DFT results

Ta2S5 (C2/c) by DFT (r2SCAN) -> formation energy -0.95 eV atom⁻¹
Y₃Sc₃PtSi₂ (No. 189) by DFT (PBEsol) -> formation energy -0.77 eV atom⁻¹
Nb₃Sc₂Zn (No. 123) by hybrid DFT (HSE06) -> lowest zone-center optical phonon frequency (negative if imaginary) 66.58 cm^-1
Sc₃RuAg₂ (No. 123) by DFT (r2SCAN) -> mass per unit volume 6.694 g cm⁻³, avg. NN distance rNN 2.861 Å, length of lattice vector a 3.284 Å, c-axis length 10.39 Å, avg. NN distance at the Ag site (14 neighbors) 3.132 Å
Ba₂AgSb (No. 160) by AK13 (remark: doubtful) -> hole effective mass (harmonic mean over directions) 1.385 m_e
IrO₂ (No. 136), under uniaxial strain of +3% in the [001] direction by hybrid DFT (HSE06) -> computed energy band gap 0.00 eV; vs measured: unstrained IrO2 (rutile, P42/mnm): band gap = 0 eV (metallic, no gap)
alpha-TiPt by MEAM (force field) -> cell volume per atom 15.8 A^3/atom; vs measured: TiPt (Pm-3m): volume = 16.26 Å³/atom (diffraction)
Hf₃SeS₄Te (No. 1) by r²SCAN+D3(BJ) -> hole effective mass (harmonic mean over directions) 0.390 m_e, max. Γ phonon freq. (computed cell) 317.5 cm^-1, mixing energy relative to Hf₃Se₅Te and Hf₃S₅Te in the R3 structure -0.003 meV/atom
La₃Hg₂ (No. 139) by r²SCAN+SOC -> cell volume per atom 30.4 A^3/atom
Sc₂ZnCdSn₂ (No. 38) by DFT (r2SCAN) (remark: doubtful: the cell and its end members may not have kept one structure) -> mixing energy relative to ScZnSn and ScCdSn in the P63/mmc structure 19.82 meV/atom
Nb3CoIr2Al6 (Cmmm) by SevenNet-l3i5 (machine-learned potential) (remark: doubtful: it relaxed to a cell whose proportions differ from the given one's by over 8%) -> formation energy -0.52 eV atom⁻¹
CsTlO₂ (No. 160) by PET-OMAD-S (machine-learned potential) -> cell volume per atom 18.0 A^3/atom
Bi₃FeO (No. 221), in the Bi₃GaO lattice by DFT (r2SCAN) -> magnetic moment per atom 0.63 μ_B/atom
B₃PAsSb (No. 44), 6 GPa by DFT (r2SCAN) -> longest P bond length in the first coordination shell 2.001 Å, relative volume change -4.019 %
TiIrAgAl₆ (No. 99) by WC -> D(E) averaged from about 0.2 eV below to about 0.2 eV above EF 0.398 states/eV per atom
TlGaO2Cl2 (C2/c) by r²SCAN+D4 -> static dielectric constant 12.2